DFT results

* SiO2 in P1, +1% biaxial strain in the (001) plane: DFT-PBEsol atomic volume 17.4 Å³ per atom [measured: unstrained SiO2 (P1): volume = 14.74 Å³/atom (diffraction)]
* WP in No. 187: PET-OMAD-S (machine-learned potential) atomic volume 14.2 Å³ per atom [measured: WP (Pnma): volume = 14.39 Å³/atom (diffraction)]
* cubic CsPbBr3: DFT-PBEsol atomic volume 40.6 Å³ per atom [measured: volume = 40.45 Å³/atom (diffraction)]
* MgSiN2 in R3m, +1.5% biaxial strain in the (0001) plane: PET-OMat-S+D3(BJ) (machine-learned potential) atomic volume 11.1 Å³ per atom
* GdCr3B4O12 in R32: PBE+U atomic volume 10.2 Å³ per atom
* CSi7 in No. 38: DFT-r2SCAN atomic volume 17.4 Å³ per atom
* YAlO3 in Imma, +1.5% uniaxial strain along [001]: SevenNet-0 (machine-learned potential) atomic volume 10.5 Å³ per atom [measured: unstrained YAlO3 (P63/mmc): volume = 12.34 Å³/atom (diffraction)]
* La2ZnTiO6 in No. 148: MACE-MPA-0 (machine-learned potential) atomic volume 12.6 Å³ per atom [measured: La2ZnTiO6 (P21/c): volume = 12.33 Å³/atom (diffraction)]
* SnSi5C4Ge2 in No. 156, -1.5% biaxial strain in the (10-10) plane: DFT-PBE atomic volume 14.3 Å³ per atom
* AlB5P6 in No. 38: GFN1-xTB (tight binding) atomic volume 17.6 Å³ per atom
* TaWSSe3 in No. 156: PBE+D3(BJ) atomic volume 19.9 Å³ per atom
* wurtzite InAs: DFT-PBEsol atomic volume 28.1 Å³ per atom [measured: InAs (F-43m): volume = 27.79 Å³/atom (diffraction)]
* LiZnH2 in P4/mmm: DFT-r2SCAN atomic volume 9.0 Å³ per atom
* ZrTiSn2Se8 in No. 10: vdW-DF-cx atomic volume 25.4 Å³ per atom
* Cu: DFT (LDA) atomic volume 10.9 Å³ per atom [measured: volume = 11.60 Å³/atom (diffraction)]
* HgSTe4 in No. 59: DFT-r2SCAN atomic volume 33.1 Å³ per atom
* Co5Ni2SiGe3 in No. 187, at 6 GPa: DFT-PBEsol atomic volume 11.3 Å³ per atom
* InBAl2Sb4 in No. 25: PET-OMAD-S (machine-learned potential) atomic volume 27.0 Å³ per atom
* TiNb2MoN4 in No. 156, -0.5% biaxial strain in the (11-20) plane: DFT-r2SCAN atomic volume 10.3 Å³ per atom
* DyMn8As2P3 in No. 59: DFT-PBE atomic volume 13.5 Å³ per atom
* LiB in No. 194: r2SCAN+rVV10 atomic volume 10.8 Å³ per atom
* LiVS2 in P-3m1: PET-OMat-S (machine-learned potential) atomic volume 14.8 Å³ per atom [measured: volume = 15.19 Å³/atom (diffraction)]
* CuInI4 in P2/m, at 1.5 GPa: PET-OMAD-S+D3(BJ) (machine-learned potential) atomic volume 28.2 Å³ per atom
* InAl3O6 in R3: DFT-PBEsol atomic volume 9.5 Å³ per atom
* SnGeSe2 in No. 166: rVV10 atomic volume 26.2 Å³ per atom
* WMoS2Se2 in Pm, +1.5% biaxial strain in the (001) plane: GFN1-xTB (tight binding) (remark: doubtful: it relaxed to a cell whose proportions differ from the given one's by over 8%) atomic volume 18.5 Å³ per atom
* BaSr2CrO5 in No. 140: PBE+U atomic volume 16.0 Å³ per atom
* Pb2ScNbO6 in No. 38, +1% uniaxial strain along [100]: DFT-PBEsol atomic volume 13.8 Å³ per atom
* MnPBr in Pca21, spins ferromagnetic: DFT-PBE atomic volume 17.1 Å³ per atom
* Ruddlesden-Popper Sr2ZrO4 in I4/mmm: DFT-PBE atomic volume 15.7 Å³ per atom
* Ti4Si3Ge in No. 47: DFT-PBE atomic volume 15.0 Å³ per atom
* Ga2AlSb3 in P3m1: DFT-PBEsol atomic volume 28.8 Å³ per atom